[Meep, on r2SCAN] Heusler Co2HfSn: wire-grid extinction ratio at 365 nm = 51.1 dB, wire-grid transmittance at 365 nm = 59 %
[TASK] spinel MgSc2Se4 (Fd-3m): calculated band gap = 2.30 eV [experiment: optical gap = 2.3 eV (a weak edge, below a stronger one near 2.8 eV, at 295 K, from a Tauc plot of absorption, on a powder)]
[HSE06, intrinsic part, bands filled at 300 K] PdSbAs (P213): spin Hall conductivity in HSE06 = 25 ħ/e S/cm, spin Hall conductivity in HSE06 with the spin along its own flow = 114 ħ/e S/cm
[r2SCAN+rVV10] HgCd2Te2Se (Cmc21): shear modulus = 13 GPa, Young's modulus = 36 GPa
[strained cells' levels (r2SCAN, without spin-orbit coupling)] wurtzite-stannite Cu2MgSiSe4: holes' deformation potential = 0.9 eV
[r2SCAN] Er2Mn2Si2C (C2/m): shear modulus = 72 GPa, Young's modulus = 175 GPa
[r2SCAN0] lead aluminum oxide (PbAl2O4) (Ama2) (remark: without LO-TO splitting): highest zone-center phonon = 917 cm-1
[HSE06] MgCdGe2P4 (I-4): lattice thermal conductivity along a at 300 K by the Boltzmann equation in HSE06 = 14.79 W/(m K), lattice thermal conductivity along b at 300 K by the Boltzmann equation in HSE06 = 14.79 W/(m K), lattice thermal conductivity along c at 300 K by the Boltzmann equation in HSE06 = 14.11 W/(m K), free path beyond which half of the heat is carried at 300 K by the Boltzmann equation in HSE06 = 318.6 nm, mean lattice thermal conductivity with one isotope of each element at 300 K by the Boltzmann equation in HSE06 = 15.24 W/(m K), share of the heat-carrying phonons' scattering that is by four-phonon collisions at 300 K by the Boltzmann equation in HSE06 = 8.6 %
[r2SCAN+DMFT at 600 K with a fixed double counting] cobalt gallium germanide (Co4GaGe3) (R3): daylight transmittance of a metal's 10 nm film by DMFT = 24 %, paramagnet's gap in DMFT's optics = 0.0 eV, weight of the conductivity under 0.5 eV by DMFT, as a share of the bands' = 87 %, absorption coefficient at 5000 nm by DMFT = 15.2 per μm, reflectance at 5000 nm by DMFT = 72 %, solar absorptance of a flat surface by DMFT = 48.6 %
[r2SCAN] Na2Ca2TeO6 (C2/m): formation energy = -2.20 eV/atom
[r2SCAN] PrTl2 intermetallic (Cmmm): formation energy = -0.44 eV/atom
[r2SCAN] titanium molybdenum manganese boride (TiMo3Mn2B4) (Amm2): density = 7.62 g/cm³, energy above competing phases = 24 meV/atom, cohesive energy = 5.85 eV/atom, states at Fermi level = 0.40 per eV per atom
[r2SCAN] silver scandium oxide (AgScO2) (P63/mmc): volume = 13.8 Å³/atom
[r2SCANh] valentinite (Sb2O3): formation energy = -1.39 eV/atom [experiment: formation enthalpy = -709 kJ/mol (α, orthorhombic)]
[a fit to the RPA's screening (on r2SCAN's bands)] calcium vanadium oxide (Ca3V2O8) (C2/m): inverse range of the screening = 1.41 Å⁻¹
[DD-r2SCANH with spin-orbit coupling] HgTeO3 (P-1): excess of the least direct gap over the band gap by DD-r2SCANH = 0.27 eV